Benchmark for Pb2EuAl3O8 (Pn-3m)

Volume
- calculated, DFT-r2SCAN: 15.28 Å³/atom
- lab: 15.11 Å³/atom (diffraction)